DFT results

Task: estimate the optB88-vdW result for a two-dimensional (2D) nanosheet of MnBi2Te4 (#166) (1 ML).
Answer: maximum atom-resolved spin moment 4.348 μB

Q: What does PBE give for a MgNiF4(100) slab (#65) (film 9.9 angstroms in thickness)?
A: The maximum atom-resolved spin moment is 1.665 μB.

Q: What does LDA give for a sheet of VBr3 (R-3) (2 layers)?
A: The maximum atom-resolved spin moment is 1.802 μB.

Q: What does mBJ give for the point defect N_{O} (next to 1 W) in tetragonal WO3 (#130) (4.17% N doping) (remark: doubtful: the cells may differ in a second way, such as a distortion that only some of them made, so their differences needn't come from the stated change)?
A: The maximum atom-resolved spin moment is 0.833 μB.

Q: What does PBE give for MgCr2O4 (#141)?
A: The maximum atom-resolved spin moment is 2.744 μB.
As measured, it has an ordered moment of 1.63 μB (for Cr, neutron powder diffraction).

Task: estimate the MS2 result for K3CoF6 (#225).
Answer: maximum atom-resolved spin moment 0.000 μB

Q: What does LAK give for spinel CdCr2Se4?
A: The maximum atom-resolved spin moment is 3.197 μB.

Q: What does PBE give for the point defect F_{O} in paratellurite (TeO2) (on 1 of 16 sublattice sites) (remark: doubtful)?
A: The maximum atom-resolved spin moment is 0.421 μB.

Q: What does HSE03 give for a two-dimensional (2D) nanosheet of brucite-type H2FeO2 (number of layers: 3)?
A: The maximum atom-resolved spin moment is 3.692 μB.

Q: What does PBE give for a two-dimensional (2D) nanosheet of CoNiBr4 (#12) (number of layers: 2)?
A: The maximum atom-resolved spin moment is 2.455 μB.

Q: What does PBEsol give for a K4IrO4(100) slab (#87) (film 11.7 angstroms in thickness)?
A: The maximum atom-resolved spin moment is 1.104 μB.

Task: estimate the PBE+D2 result for rhombohedral CrCl3 (#148).
Answer: maximum atom-resolved spin moment 2.660 μB
Measurements on it find an ordered moment of 2.86 μB (single crystal, for Cr, 5.5 K, single-crystal neutron diffraction).

Task: estimate the PBE result for olivine-type Mn2SiS4 (Pnma) (remark: not the ground state).
Answer: maximum atom-resolved spin moment 4.554 μB

Task: estimate the PBE result for the neutral point defect V_{Rb} in rock salt RbBr (#225) (32 atoms/cell).
Answer: maximum atom-resolved spin moment 0.116 μB

Task: estimate the PBE+D3(BJ) result for the point defect Nb_{Zr} in ordered Hf0.5Zr0.5S2 (#164) (on 1 of 9 sublattice sites).
Answer: maximum atom-resolved spin moment 0.263 μB

Task: estimate the HSE06 result for CrMnO4 (Cmmm).
Answer: maximum atom-resolved spin moment 2.515 μB